Benchmark for Gd3Ag2Al7 (R-3m)

Volume: calculated: r2SCAN meta-GGA 19.59 Å³/atom; PBE+U 19.94 Å³/atom | lab: 19.67 Å³/atom (diffraction)
Lattice constant a: calculated: PBE+U 5.593 Å | lab: 5.567 Å (diffraction)
Lattice constant c: calculated: PBE+U 26.5 Å | lab: 26.382 Å (diffraction)